HfK2BaSe3S (P1, no. 1)
functional: DD-RSH-CAM
calculated direct band gap: 4.634 eV

AuCaSrP (F-43m, no. 216)
functional: DFT-PBEsol
remark: without LO-TO splitting
highest Γ-point phonon frequency: 165 1/cm

ordered CrIn0.5Ga0.5O3 (Pm, no. 6)
functional: DFT-PBEsol
remark: doubtful: the cells may differ in a second way, such as a distortion that only some of them made, so their differences needn't come from the stated change; without LO-TO splitting
highest Γ-point phonon frequency: 699 1/cm

BaGaTaO5 (C2/c)
functional: DFT-PBEsol
average electronic part of the relative permittivity: 4.361
directionally averaged long-wavelength refractive index: 2.088

Ga2AsBi (I-42d, no. 122)
functional: DFT-r2SCAN
a-axis length: 6.016 Å
cell parameter along the c axis: 11.93 Å
mass per unit volume: 6.515 g cm⁻³
average nearest-neighbor distance: 2.542 Å

CdZn5O6 (R32, no. 155)
functional: DFT-HSE06
calculated electronic band gap: 2.17 eV

AuYSe2 (R-3m, no. 166)
functional: DFT-PBEsol
calculated electronic band gap: 1.25 eV

Co2LiSi (Fm-3m, no. 225), at the lattice parameters of LiRh2Si
functional: DFT-r2SCAN
remark: without LO-TO splitting
highest Γ-point phonon frequency: 445 1/cm

ordered RbCuS0.5Se0.5 (Amm2, no. 38)
functional: r2SCAN+D3(BJ)
softest optical mode frequency at q = 0 (negative if unstable): 30.50 1/cm
average electronic part of the relative permittivity: 4.137
directionally averaged long-wavelength refractive index: 2.034

RuFrF6 (R-3, no. 148)
functional: DFT-HSE06
remark: without LO-TO splitting
highest Γ-point phonon frequency: 669 1/cm

AlMnV (I4mm, no. 107)
functional: DFT-r2SCAN
mean density of states in a window of roughly ±0.2 eV centred on EF: 0.884 states/eV per atom
mean carrier speed at the Fermi energy: 2.485 10⁵ m/s

Zn2BeSe2Te (P3m1, no. 156)
functional: PET-OMat-S (machine-learned potential)
average volume per atom: 23.3 Å3/atom

HfCo2Si2 (I4/mmm, no. 139), -1.5% (100) biaxial strain
functional: DFT-r2SCAN
average volume per atom: 12.8 Å3/atom

Al5Ru3 (I4mm, no. 107)
functional: DFT-PBEsol
calculated electronic band gap: 0.00 eV

ordered Ba1.5Sr0.5MgP2 (Cm, no. 8)
functional: DFT-r2SCAN
average volume per atom: 29.7 Å3/atom

AgAl7 (Pmmm)
functional: DFT-r2SCAN
a-axis length: 2.842 Å
b-axis lattice constant: 3.995 Å
cell parameter along the c axis: 11.40 Å
mass per unit volume: 3.808 g cm⁻³
average nearest-neighbor distance: 2.823 Å

ScB4N5 (I-4m2)
functional: DFT-PBEsol
remark: without LO-TO splitting
highest Γ-point phonon frequency: 1114 1/cm

Cu3Sn (I4/mmm)
functional: DFT-PBEsol
softest optical mode frequency at q = 0 (negative if unstable): 104.9 1/cm
basal-plane resistivity due to electron-phonon scattering at 300 K: 5.341 uOhm cm
phonon-limited resistivity along the c axis at 300 K: 6.229 uOhm cm
λe-ph: 0.260
electron mean free path at 300 K: 17.66 nm
experiment: Cu3Sn (Cmcm): resistivity 8.93 μΩ cm (polycrystal, 295 K, van der Pauw); Cu3Sn (phase not stated): resistivity 8.93 μΩ cm (298 K)

IrAgCu2Al4 (Cmm2)
functional: mBEEF
mean density of states in a window of roughly ±0.2 eV centred on EF: 0.272 states/eV per atom

Al3PtCo2 (P4/mmm, no. 123)
functional: PBEsol+DMFT
highest long-lived on-site d-electron moment in the paramagnetic (PM) phase: 0.119 μ_B
largest instantaneous d-electron local moment: 1.317 μ_B
quasiparticle mass renormalization: 1.264

ordered Sn0.375Si0.125Ge0.5 (Amm2, no. 38), +0.5% (100) biaxial strain
functional: DFT-PBEsol
calculated electronic band gap: 0.00 eV

Cu3Si (tricopper silicide) (Pm-3m, no. 221)
functional: vdW-DF-cx
mean density of states in a window of roughly ±0.2 eV centred on EF: 0.288 states/eV per atom
mean carrier speed at the Fermi energy: 9.716 10⁵ m/s
relative energy E_rel (reference: I4/mmm structure): 3.36 meV atom⁻¹

Ir2Hf2Ca (I4/mmm, no. 139), at the lattice parameters of CaNb2Ir2
functional: HISS
mean density of states in a window of roughly ±0.2 eV centred on EF: 0.525 states/eV per atom

HfTaTi2N4 (I4/mmm)
functional: PET-OMAD-S (machine-learned potential)
incompressibility: 281 GPa